GGA-PBEsol predicts that tetragonal SrHfO3 [I4/mcm] has a theoretical band gap of 4.19 eV. Measurements on SrHfO3 (cubic perovskite, Pm-3m) find a band gap of 6.1 eV.

GGA-PBEsol predicts that orthorhombic Al4As2PSb [Pmm2] has a bulk modulus of 70 GPa.

PET-OMat-S (machine-learned potential) predicts that hexagonal HfMn5O6 (hafnium manganese oxide) [P-6] (remark: not the ground state; without LO-TO splitting) has a top optical phonon of 550 cm⁻¹.

WC predicts that monoclinic Cs2FeGaS4 (cesium iron gallium sulfide) [C2] (-3% biaxial strain in the (001) plane) has a net moment of 0.00 μB per atom.

PBE+D3(BJ) gives orthorhombic TiMo2ReS8 (titanium molybdenum rhenium sulfide) [Pmm2] (+1% biaxial strain in the (010) plane, other dimensions held) a density of states within about 0.4 eV of the Fermi level of 0.439 states/eV per atom, an energy relative to the unstrained cell of 2.376 meV/atom and a mean in-plane stress, positive in tension of 2.294 GPa.

GGA-PBEsol gives YGaN2 [R-3m] a volume of 11.8 Å³ per atom.

MACE-MPA-0 (machine-learned potential) gives rhombohedral LaAlGa2O6 (lanthanum aluminum gallium oxide) [R3] a volume of 11.2 Å³ per atom.

GGA-PBE gives tetragonal PdCoSi4 (palladium cobalt silicide) [P4/mmm] a theoretical band gap of 0.00 eV.

GGA-PBE gives hexagonal intermetallic Mg3Mn3Al7 [P6_3/mmc] a lattice constant a of 7.841 Å and a lattice constant c of 7.936 Å.

GGA-PBE predicts that LiIn [Pm-3m] (on the lattice of LiPb) has a density of states within about 0.2 eV of the Fermi level of 0.371 states/eV per atom, a mean Fermi velocity of 11.57 10⁵ m/s, a shear modulus (Hill average) of 10.31 GPa, a Young's modulus (Hill average) of 25.54 GPa, an elastic constant C11 of 20.10 GPa and an elastic constant C12 of 14.37 GPa.

GGA-PBEsol gives Pb2HfTiO6 [Pmm2] (+2.4% biaxial strain in the (001) plane) a longest distance from Hf to its first shell of neighbours of 2.132 Å and a strain normal to the (001) plane of -2.275 %.

optB88-vdW gives rhombohedral Hf4VC5 (hafnium vanadium carbide) [R-3m] (on the lattice of Ta4VC5) a theoretical band gap of 0.00 eV.

mBJ predicts that Ruddlesden–Popper Ba3O7Sn2 has a theoretical band gap of 3.14 eV.

GGA-PBE predicts that cubic B3InP4 [P-43m] has a volume of 15.0 Å³ per atom.

LDA gives monoclinic Ge8SSe7 [Pm] (remark: doubtful: it includes the strain energy of another functional's geometry) an energy of formation of -0.22 eV per atom.

r²SCAN gives orthorhombic Pb3HfTi2O9 (lead hafnium titanium oxide) [Cmmm] (at 6 GPa) a longest distance from O to its first shell of neighbours of 2.052 Å and a change in volume of -3.076 %.

r²SCAN predicts that tetragonal Pb3HfTiO7 (lead hafnium titanium oxide) [I4mm] has a volume of 14.3 Å³ per atom.

r2SCAN+rVV10 predicts that TeMo3O12 [Pm] has an energy of formation of -1.70 eV per atom.

MEAM (force field) gives orthorhombic intermetallic Co7Cu3 [Amm2] (-1% uniaxial strain along [010]) a volume of 11.4 Å³ per atom.

MACE-MPA-0 (machine-learned potential) predicts that hexagonal intermetallic Co2NiCu [P-6m2] has a volume of 11.2 Å³ per atom.

LDA gives hexagonal Ga2SeTe [P-6m2] an energy of formation of -0.40 eV per atom.

revPBE predicts that rhombohedral GaAlO3 (gallium aluminum oxide) [R3c] has a theoretical smallest direct gap of 4.123 eV. When GaAlO3 (alloy, R-3c) is measured, the band gap is 6.45 eV (film, XPS energy-loss onset).

r²SCAN gives Ba2TiTaO6 [P4/mmm] (+1.6% uniaxial strain along [001]) a theoretical band gap of 0.00 eV.

GGA-PBEsol predicts that monoclinic As2In6NPSb2 [Cm] (+2.4% shear strain between [100] and [010]) has an energy relative to the unstrained cell of 1.555 meV/atom and a shear stress of 0.772 GPa.

GGA-PBE predicts that a sheet of MoReSe4 has a density of states within about 0.2 eV of the Fermi level of 0.416 states/eV per atom.

GGA-PBEsol gives monoclinic Ge6SSe3Te2 [Cm] (remark: without LO-TO splitting) a top optical phonon of 237 cm⁻¹.

r²SCAN gives tetragonal O3SnSr [I4/mcm] (+3% biaxial strain in the (100) plane) (remark: doubtful) a hole mass (harmonic mean over directions) of 1.590 m_e.

GGA-PBE gives orthorhombic Sc3GaN4 (scandium gallium nitride) [Pmmm] an energy of formation of -1.39 eV per atom.

GGA-PBE gives tetragonal NaC (sodium carbide) [I4_1/acd] (+0.75% biaxial strain in the (001) plane) a lattice constant a of 6.832 Å, a lattice constant c of 12.57 Å, a density of 1.584 g/cm³, a mean distance to the nearest neighbour of 1.944 Å, a shortest distance from C to its first shell of neighbours of 1.264 Å and a longest distance from C to its first shell of neighbours of 1.264 Å. Measurements on unstrained NaC (I41/acd) find a density of 1.58 g/cm³ (288 K). Measurements on unstrained NaC (tetragonal, I41/acd) find a = 6.756, c = 12.688 Å.

Stillinger-Weber (force field) predicts that orthorhombic S6SeZn7 [Imm2] (-0.5% biaxial strain in the (001) plane) has a volume of 20.2 Å³ per atom.

LDA gives orthorhombic Sr2LuNbO6 (strontium lutetium niobium oxide) [Amm2] (remark: doubtful) a mean electron mass of 2.13 electron masses.

GLLB-SC gives Al2PAs [P-4m2] (-1.2% biaxial strain in the (001) plane) a theoretical smallest direct gap of 2.479 eV.